DFT results

intermetallic TiGa (#221) by GGA-PBEsol -> volume 15.3 Å³/atom
wurtzite cadmium sulphide by PBE+SOC -> theoretical band gap 1.21 eV; vs experiment: band gap 2.4 eV (bulk)
NaBr (sodium bromide) (#225), on the lattice of AgBr by HSE06@PBE -> theoretical band gap 5.81 eV; vs experiment: unstrained NaBr (Fm-3m): band gap 7.4 eV
rock-salt CaTe (Fm-3m) by HSE -> theoretical smallest direct gap 3.499 eV
half-Heusler NiTiGe (#216) by DFT-LDA -> hole mass (harmonic mean over directions) 0.884 m_e, shear modulus (Hill average) 96.25 GPa, Young's modulus (Hill average) 244.0 GPa, elastic constant C11 286.8 GPa, elastic constant C12 118.7 GPa
Cu2As (copper arsenide) (#129) by GGA-PBE -> formation energy 0.02 eV/atom
rutile stannic oxide (#136), +1% uniaxial strain along [001], other dimensions held by AM05 -> lowest optical phonon at the zone centre (negative if imaginary) 60.84 cm⁻¹
BAl2PAs2 (#156) by GGA-PBEsol (remark: doubtful) -> static dielectric constant 12.2
ZnInAlO4 (zinc indium aluminum oxide) (#160) by PET-OMat-S (machine-learned potential) -> volume 11.6 Å³/atom
hexagonal indium(III) nitride, at 1.5 GPa by AM05 -> theoretical band gap 0.00 eV; vs experiment: InN (P63mc) at ambient pressure: band gap 0.7 eV (approximate)
HfSiC2 (#156), +3% uniaxial strain along [1-100], other dimensions held by rSCAN -> energy relative to the unstrained cell 10.17 meV/atom, uniaxial stress, positive in tension 8.271 GPa
wurtzite boron phosphide, at 4 GPa by GGA-PBEsol -> bulk modulus 185 GPa; vs experiment: BP (F-43m) at ambient pressure: bulk modulus 173 GPa
zinc-blende CdSe (F-43m), +1.6% biaxial strain in the (111) plane by PET-MAD-S 1.6+D3(BJ) (machine-learned potential) -> energy relative to the unstrained cell 3.704 meV/atom, mean in-plane stress, positive in tension 1.305 GPa
B11 AgZr, +3.6% uniaxial strain along [110] by MEAM (force field) -> energy relative to the unstrained cell 10.18 meV/atom, uniaxial stress, positive in tension 4.495 GPa
intermetallic Ir2RhAg (#156) by GGA-PBEsol -> bulk modulus 264 GPa
B2 RhAl (Pm-3m) by GGA-PBEsol -> phonon-limited resistivity at 300 K 4.3 μΩ cm
TiTaGe2 (titanium tantalum germanide) (#123) by GGA-PBEsol -> bulk modulus 143 GPa
cubic zinc telluride by PBE0@PBE -> theoretical band gap 2.89 eV; vs experiment: band gap 2.39 eV (2 K)
intermetallic PtAg (#123) by GGA-PBEsol -> bulk modulus 192 GPa
intermetallic Ti2CuGa (#123) by vdW-DF -> density of states within about 0.2 eV of the Fermi level 0.970 states/eV per atom
ordered Hf0.25Ti0.75N (#187) by DFT-LDA -> density of states within about 0.2 eV of the Fermi level 0.317 states/eV per atom
Ta2MoN3 (tantalum molybdenum nitride) (#187) by PET-MAD-S 1.6 (machine-learned potential) -> volume 10.5 Å³/atom
bct indium, +2.4% uniaxial strain along [100], other dimensions held by GGA-PBEsol -> mean distance to the nearest neighbour 3.298 Å
hcp Ru (P63/mmc), at 4.5 GPa by GGA-PBEsol -> lattice constant a 2.677 Å, lattice constant c 4.233 Å, density 12.78 g/cm³, mean distance to the nearest neighbour 2.621 Å, shortest distance from Ru to its first shell of neighbours 2.621 Å, longest distance from Ru to its first shell of neighbours 2.677 Å; vs experiment: Ru (P63/mmc) at ambient pressure: density 12.36 g/cm³ (298 K, X-ray); Ru (hcp, P63/mmc) at ambient pressure: a = 2.704, c = 4.282 Å (298 K)
ZnBeSeTe (#160), -1% biaxial strain in the (0001) plane by GGA-PBEsol -> elastic constant C33 132.6 GPa, elastic constant C44 29.63 GPa, energy relative to the unstrained cell 2.252 meV/atom, mean in-plane stress, positive in tension -1.360 GPa, Poisson's ratio (Hill average) 0.279, longitudinal speed of sound in a polycrystal 4.613 km/s
CaRu2Ge2 (I4/mmm) by PET-OMAD-S (machine-learned potential) -> bulk modulus 109 GPa
LiAsF6 (lithium hexafluoroarsenate) (#148) by HSE06@PBE -> theoretical band gap 7.81 eV
Na2ZnGe (sodium zinc germanide) (#216) by PET-OMat-S (machine-learned potential) -> formation energy -0.03 eV/atom
intermetallic RhPtRuAl3 (#99) by GGA-PBEsol -> bulk modulus 213 GPa
NbWC (niobium tungsten carbide) (#129) by SevenNet-0 (machine-learned potential) -> lowest optical phonon at the zone centre (negative if imaginary) 104.4 cm⁻¹
PdAuSnSb (palladium gold tin antimonide) (#156) by GGA-PBEsol -> density of states within about 0.2 eV of the Fermi level 0.398 states/eV per atom, mean Fermi velocity 8.654 10⁵ m/s, shear modulus (Hill average) 30.09 GPa, Young's modulus (Hill average) 82.46 GPa, elastic constant C11 136.9 GPa, elastic constant C12 96.36 GPa
cubic BAs (F-43m) by GW (G₀W₀@PBE) -> theoretical smallest direct gap 4.084 eV; vs experiment: smallest direct gap 4.12 eV (298 K, ellipsometry)